Computed values

Ta₈Ru₃Zn (P4/mmm, tetragonal) | DFT (r2SCAN) | bulk modulus 232 GPa
Al₄N₃P (Cm, monoclinic) | hybrid DFT (HSE06) | theoretical band gap 1.2 eV
Cu₂NiSnO₄ (P2/m, monoclinic), AFM ↑↑↓↓ | DFT (PBEsol) | magnetic moment 0.0 μB/atom
C₂₀H₁₆Br₂ (P-1, triclinic) | DD-r2SCANH | theoretical smallest direct gap 5.723 eV
TiMoHfO9 (P4mm) | r2SCAN+rVV10 | density of states within about 0.4 eV of the Fermi level 0.381 states/eV per atom | spin polarisation near the Fermi level -90.51 % | largest spin moment on one atom 0.841 μB
SnW3S3Se5 (P3m1) | HSE06+D3(BJ) (remark: doubtful: so small a gap may close between the k-points) | theoretical band gap 0.1 eV
Sc₆CoSe₂ (P-62m, hexagonal) | DFT (LDA) | density of states within about 0.2 eV of the Fermi level 1.266 states/eV per atom
La₂InO₂ (I4/mmm, tetragonal), (001) in-plane biaxial strain of -0.8% | DFT (r2SCAN) | volume 24 Å³/atom
PbZn4Te5 (R-3m) | DFT (LDA) (remark: doubtful: it includes the strain energy of another functional's geometry) | formation energy -0.1 eV/atom
chalcopyrite silver aluminium sulfide, at a pressure of 3 GPa | DFT (PBEsol) | volume 20 Å³/atom [expt.: AgAlS2 (I-42d) at ambient pressure: volume = 20.80 Å³/atom (diffraction)]
Fe (Fm-3m), +1.5% uniaxial strain along [111], other dimensions held | PBEsol+DMFT | largest lasting moment of a d shell in the paramagnet 0.646 μB | largest instantaneous moment of a d shell 1.932 μB | mass enhancement of the quasiparticles 1.942
Ba₃ZrTi₂O₉ (Amm2, orthorhombic), (001) in-plane biaxial strain of -0.5% | GW (G0W0@r2SCAN) | theoretical smallest direct gap 3.728 eV